Simulation summary

Cr2B in I4/mcm, Br substituting for B, 1 in 8 by SG4 (remark: doubtful: it includes the strain energy of another functional's geometry) => substitution energy 5.63 eV
tantalum pentoxide (Ta₂O₅) in Cmmm by LDA => calculated widest DOS gap near the Fermi level E_F 2.062 eV, calculated E_LUMO − E_HOMO 2.062 eV [experimental value: Ta2O5 (Amm2): band gap = 4.0 eV (powder, diffuse reflectance)]
Rb₄GaI₅ in I4 by r²SCAN => a 11.46 angstrom, c-axis lattice parameter 7.345 angstrom, volumetric mass density 3.600 g/cm³, ⟨d_NN⟩ 3.445 angstrom, closest atom–atom distance 3.017 angstrom
Ga₂Al₄P₅As in Cm, Sn at the Al position (site 3 of 4), substituted fraction x = 1/12 by r²SCAN (remark: doubtful) => substitution energy 2.40 eV
orthorhombic calcium zirconate, C at the O position (3-fold site), substituted fraction x = 1/24 by OFR2 => M_tot per cell 2 μB, maximum site-projected spin moment 0.771 μB
Ta₂Co₃Si(101̄0) slab in P6₃/mmc, 12.5 Å slab by HSE06 => calculated energy band gap 0.00 eV
FePt₃Ga(010) slab in C2/c, 7.2 Å slab by HSEsol => maximum site-projected spin moment 3.545 μB
InAl₃B₂As₆ in P1, Ga at the B position (site 1 of 2), substituted fraction x = 1/8 by HSE12 => calculated widest DOS gap near the Fermi level E_F 0.926 eV, calculated E_LUMO − E_HOMO 0.926 eV